Computed values

When a neutral W vacancy in cubic NbWCrMn (F-43m) (simulation box of 32 atoms) is calculated with WC, the mean density of states in a window of roughly ±0.4 eV centred on EF is 0.781 states/eV per atom, the spin polarization P close to the Fermi level is -8.89 %, the net spin magnetization integrated over the cell is 2.584 μ_B and the largest local magnetic moment (spin contribution) is 0.271 μ_B.
When RuFeAl2 (Fm-3m) is calculated with r2SCAN+rVV10, the mean density of states in a window of roughly ±0.4 eV centred on EF is 0.920 states/eV per atom, the spin polarization P close to the Fermi level is -77.42 % and the largest local magnetic moment (spin contribution) is 1.585 μ_B.
When Ni on the Co site in rhombohedral Ta2CrCo3 (R-3m) (1 in every 12 substituted) is calculated with HISS, the mean density of states in a window of roughly ±0.4 eV centred on EF is 0.476 states/eV per atom.
When a neutral Mn vacancy (6-fold site) in triclinic Mn2RhSe4 (P1) (simulation box of 35 atoms) is calculated with GGA-PBEsol, the mean density of states in a window of roughly ±0.4 eV centred on EF is 0.585 states/eV per atom, the spin polarization P close to the Fermi level is 13.54 % and the largest local magnetic moment (spin contribution) is 3.206 μ_B.
We ran r²SCAN on Ta on the Zr site (site 1 of 2) in tetragonal Zr3In (I4/mmm) (1 in every 27 substituted) and found that its mean density of states in a window of roughly ±0.4 eV centred on EF is 0.894 states/eV per atom.
We ran r2SCAN+D3(BJ)-ATM on Mn5Si3-type Ti5Si3 and found that its mean density of states in a window of roughly ±0.4 eV centred on EF is 0.626 states/eV per atom.
We ran HSE06 on a neutral Au vacancy in cubic AuNiSb (F-43m) (simulation box of 24 atoms) and found that its mean density of states in a window of roughly ±0.4 eV centred on EF is 0.438 states/eV per atom.
When tetragonal TaNbIn (I4mm) is calculated with HSE06, the mean density of states in a window of roughly ±0.4 eV centred on EF is 0.579 states/eV per atom.
We ran r²SCAN on Ir on the Pt site in tetragonal Pt2AgSe4 (I4_1/amd) (1 in every 8 substituted) and found that its mean density of states in a window of roughly ±0.4 eV centred on EF is 0.416 states/eV per atom.
When a neutral Pd vacancy (site 1 of 3) in CrPd3 (Fmmm) (32-atom cell) is calculated with HSEsol, the mean density of states in a window of roughly ±0.4 eV centred on EF is 0.548 states/eV per atom, the spin polarization P close to the Fermi level is -18.51 %, the net spin magnetization integrated over the cell is 2.041 μ_B and the largest local magnetic moment (spin contribution) is 3.710 μ_B.
We ran r2SCAN+SOC on trigonal La10Ge3As3 (P31m) and found that its mean density of states in a window of roughly ±0.4 eV centred on EF is 0.915 states/eV per atom.
We ran r²SCAN on hexagonal BaSi2 (P6/mmm) and found that its mean density of states in a window of roughly ±0.4 eV centred on EF is 0.519 states/eV per atom.
We ran r2SCAN+rVV10 on monoclinic ordered NbMoS1.5Se2.5 (Cm) and found that its mean density of states in a window of roughly ±0.4 eV centred on EF is 0.328 states/eV per atom.
When Sb on the Sn site (next to 6 Te) in trigonal ZrSnS2Te2 (P3m1) (1 in every 8 substituted) is calculated with LDA, the mean density of states in a window of roughly ±0.4 eV centred on EF is 0.354 states/eV per atom.
When orthorhombic RhCu5 (Cmmm) is calculated with GGA-PBEsol, the mean density of states in a window of roughly ±0.4 eV centred on EF is 0.570 states/eV per atom.
When tetragonal SrPtZn (P4/nmm) is calculated with LDA, the mean density of states in a window of roughly ±0.4 eV centred on EF is 0.376 states/eV per atom.
When Fe substituting for Ir (next to 6 Ir, 2 Ru and 5 Si) in RuIr3Si2 (Pmc21) (1 in 12) is calculated with r²SCAN, the mean density of states in a window of roughly ±0.4 eV centred on EF is 0.483 states/eV per atom, the spin polarization P close to the Fermi level is -0.82 %, the net spin magnetization integrated over the cell is 2.929 μ_B and the largest local magnetic moment (spin contribution) is 2.937 μ_B.
We ran r²SCAN on Cu on the Nb site in 1T-NbS2 (P-3m1) (1 in every 9 substituted) and found that its mean density of states in a window of roughly ±0.4 eV centred on EF is 0.403 states/eV per atom.
We ran SG4 on 211 MAX phase V2AlC and found that its mean density of states in a window of roughly ±0.4 eV centred on EF is 0.551 states/eV per atom.
When Nb substituting for Ir in CrIr3 (Pm-3m) (1 in 24) is calculated with r²SCAN, the mean density of states in a window of roughly ±0.4 eV centred on EF is 0.721 states/eV per atom, the spin polarization P close to the Fermi level is 29.04 %, the net spin magnetization integrated over the cell is 12.71 μ_B and the largest local magnetic moment (spin contribution) is 2.503 μ_B.
We ran GGA-PBEsol on a neutral Cu vacancy in hexagonal LaAgCuZn3 (P-6m2) (simulation box of 36 atoms) and found that its mean density of states in a window of roughly ±0.4 eV centred on EF is 0.502 states/eV per atom.
We ran r²SCAN on Heusler TiCo2Al and found that its mean density of states in a window of roughly ±0.4 eV centred on EF is 0.347 states/eV per atom and its largest local magnetic moment (spin contribution) is 0.818 μ_B. When it is measured, the ordered moment is 0.35 μB (for Co).
We ran r²SCAN on Al on the Co site in tetragonal V2CoGa (P4/mmm) (1 in every 8 substituted) and found that its mean density of states in a window of roughly ±0.4 eV centred on EF is 0.723 states/eV per atom, its spin polarization P close to the Fermi level is 8.54 %, its net spin magnetization integrated over the cell is 13.06 μ_B and its largest local magnetic moment (spin contribution) is 1.615 μ_B.
We ran BEEF-vdW on the neutral He interstitial in orthorhombic Zr4PN2 (Cmcm) (simulation box of 28 atoms) and found that its mean density of states in a window of roughly ±0.4 eV centred on EF is 0.446 states/eV per atom.
We ran BEEF-vdW on monoclinic La4Pd3PtSi4 (C2) and found that its mean density of states in a window of roughly ±0.4 eV centred on EF is 0.662 states/eV per atom.
We ran TM on Ge3Si3C2 (Pmm2) and found that its mean density of states in a window of roughly ±0.4 eV centred on EF is 0.074 states/eV per atom.
We ran HSE06 on Cd on the In site (13-fold site) in rhombohedral In8GaSn6 (R-3) (1 in every 16 substituted) and found that its mean density of states in a window of roughly ±0.4 eV centred on EF is 0.401 states/eV per atom.
We ran r2SCAN+D3(BJ) on neutral Ti on the Mo site in orthorhombic Ti4MoSi3 (Cmmm) (simulation box of 32 atoms) and found that its mean density of states in a window of roughly ±0.4 eV centred on EF is 0.728 states/eV per atom.
We ran BEEF-vdW on Li on the Mg site (site 3 of 3) in orthorhombic Mg2Pt3Al (Cmmm) (1 in every 12 substituted) and found that its mean density of states in a window of roughly ±0.4 eV centred on EF is 0.257 states/eV per atom.
We ran SOGGA11 on Rh (Fm-3m) and found that its mean density of states in a window of roughly ±0.4 eV centred on EF is 1.448 states/eV per atom.
When CaAu10Ag2 (P-1) is calculated with GGA-PBEsol (remark: doubtful), the mean density of states in a window of roughly ±0.4 eV centred on EF is 0.257 states/eV per atom.
When the neutral C interstitial in tetragonal VNi2Zn (P4/mmm) (simulation box of 32 atoms) is calculated with r²SCAN, the mean density of states in a window of roughly ±0.4 eV centred on EF is 0.648 states/eV per atom.